DFT results

PBEsol run on cubic BaSnO3 in Pm-3m finished: cell volume per atom = 14.0 Å³ per atom; vs experiment: volume = 13.87 Å³/atom (diffraction)
rVV10 run on hexagonal Os₂Sc in P6₃/mmc, #194 finished: cell volume per atom = 17.2 Å³ per atom
revPBE run on Ti2Ga in P63/mmc finished: cell volume per atom = 16.5 Å³ per atom; vs experiment: volume = 16.15 Å³/atom (diffraction)
vdW-DF2 run on monoclinic SmK₃As₂S₈ in C2/c, #15 finished: cell volume per atom = 29.5 Å³ per atom; vs experiment: volume = 27.49 Å³/atom (220 K, diffraction)
revPBE run on hexagonal AlNiY in P6̄2m, #189 finished: cell volume per atom = 18.7 Å³ per atom
PBEsol run on orthorhombic SbSBr in Pnma, #62 finished: cell volume per atom = 26.3 Å³ per atom; vs experiment: volume = 26.01 Å³/atom (diffraction)
PBE+D3 run on orthorhombic Ga₂EuSe₄ in Fddd, #70 finished: cell volume per atom = 25.5 Å³ per atom; vs experiment: volume = 26.18 Å³/atom (diffraction)
r²SCAN+rVV10 run on rhombohedral LiNO₃ in R3̄c, #167 finished: cell volume per atom = 9.2 Å³ per atom
HSEsol run on joegoldsteinite (Cr₂MnS₄) finished: cell volume per atom = 18.1 Å³ per atom; vs experiment: volume = 18.45 Å³/atom (diffraction)
r2SCAN run on layered perovskite Sr2RuO4 in I4/mmm finished: cell volume per atom = 13.7 Å³ per atom; vs experiment: volume = 13.60 Å³/atom (diffraction)
HSEsol run on MnP-type PdGe in Pnma, #62 finished: cell volume per atom = 15.6 Å³ per atom; vs experiment: volume = 15.75 Å³/atom (diffraction)
r²SCAN+D3 run on monoclinic CsSbSe₂ in P2₁/c, #14 finished: cell volume per atom = 35.5 Å³ per atom; vs experiment: volume = 35.65 Å³/atom (diffraction)
HSE06+D3 run on perovskite ZnKF₃ finished: cell volume per atom = 13.2 Å³ per atom; vs experiment: volume = 13.29 Å³/atom (diffraction)
LAK run on ZrB12 in Fm-3m finished: cell volume per atom = 7.8 Å³ per atom; vs experiment: volume = 7.81 Å³/atom (140 K, diffraction)
HSEsol run on orthorhombic ZnDyCsTe₃ in Cmcm, #63 finished: cell volume per atom = 35.3 Å³ per atom; vs experiment: volume = 35.46 Å³/atom (153 K, diffraction)
RPBE run on L21 VRu₂Si finished: cell volume per atom = 13.3 Å³ per atom
LDA run on half-Heusler SnPtTi in F4̄3m, #216 finished: cell volume per atom = 19.0 Å³ per atom; vs experiment: volume = 19.48 Å³/atom (diffraction)
HSE06 run on cubic Ta₂Sn₂O₇ in Fd3̄m, #227 finished: cell volume per atom = 13.6 Å³ per atom; vs experiment: volume = 13.04 Å³/atom (diffraction)
optB88-vdW run on hexagonal FeGe in P6/mmm finished: cell volume per atom = 14.4 Å³ per atom; vs experiment: FeGe (P213): volume = 12.89 Å³/atom (diffraction)
SCAN run on scheelite WCaO₄ finished: cell volume per atom = 12.9 Å³ per atom; vs experiment: volume = 13.03 Å³/atom (diffraction)
LAK run on thenardite-type Cd₂SiO₄ finished: cell volume per atom = 12.9 Å³ per atom
r²SCAN+D3 run on HgCl2 in Pnma finished: cell volume per atom = 26.9 Å³ per atom; vs experiment: volume = 27.37 Å³/atom (diffraction)
optB88-vdW run on K3Mo10O30 in C2/m finished: cell volume per atom = 14.2 Å³ per atom; vs experiment: volume = 14.08 Å³/atom (diffraction)
PBE run on orthorhombic LuPrSe₃ in Cmcm, #63 finished: cell volume per atom = 26.7 Å³ per atom; vs experiment: volume = 25.67 Å³/atom (193 K, diffraction)